Within DFT (r2SCAN), S3SeZn4 in P3m1 is found to have a theoretical bandgap energy of 2.21 eV.
When bulk CdI2 (phase not stated) is measured, the band gap is 3.5 eV. Within revPBE+D3(BJ), a freestanding sheet of 6H-CdI2 in P-3m1 (4 layers) is found to have a theoretical bandgap energy of 2.55 eV.
A sheet of GeP was studied in DFT (PBE), where its theoretical bandgap energy equals 1.61 eV.
Within DFT (PBE), Ga3Pt2(0001) in P-3m1 (15.7 Å film) is found to have a theoretical bandgap energy of 0.00 eV.
Within MS2, AlAs2Ga in Cm is found to have a theoretical bandgap energy of 1.67 eV.
Measurements on bulk AlSb (zincblende, F-43m) find a band gap of 1.6 eV (0 K). The (110) surface of AlSb in F-43m (15.4 Å film) was studied in HSE06@PBE, where its theoretical bandgap energy equals 1.18 eV.
The (11-20) surface of α-LiAlO2 in R-3m (5.6 Å film) was studied in PBE0@PBE, where its theoretical bandgap energy equals 5.90 eV.
Within HSE03, CaK5P3Sr in I-4m2 is found to have a theoretical bandgap energy of 0.86 eV.
Within LDA+U, O6PbSnTiZr in Pmm2 (remark: doubtful: it relaxed to a cell whose proportions differ from the given one's by over 8%) is found to have a theoretical bandgap energy of 1.56 eV.
Measurements on bulk AlGeMn (P4/nmm) find a band gap of 0 eV (metallic, no gap). Within DFT-LDA, Cu2Sb-type AlGeMn(001) (11.7 Å film) is found to have a theoretical bandgap energy of 0.00 eV.
Experiment gives bulk Sn (α) a band gap of 0.0 eV (300 K, direct). Within PBE+D3(BJ), hexagonal diamond Sn(0001) in P63/mmc (11.3 Å film, hydrogen-capped) is found to have a theoretical bandgap energy of 0.00 eV.
Within hybrid DFT (HSE06), a freestanding sheet of BrPTi in P3m1 (2 layers) is found to have a theoretical bandgap energy of 1.45 eV.